DFT results

At the GGA-PBEsol level, BaTi2Bi2 in I4/mmm shows a magnetic moment of 0.00 μB/atom. Experimentally, K3AlF6 (I41/a) has a formation enthalpy of -3330 kJ/mol (298 K, thermochemical tables). According to r2SCAN meta-GGA, K3AlF6 in #225 has a formation enthalpy of -3.42 eV atom⁻¹. According to r2SCAN meta-GGA, Y2O3 in #122 has a magnetic moment of 0.00 μB/atom. According to r2SCAN meta-GGA, Ti9Mo3Al4 in Pmm2 has a formation enthalpy of -0.34 eV atom⁻¹.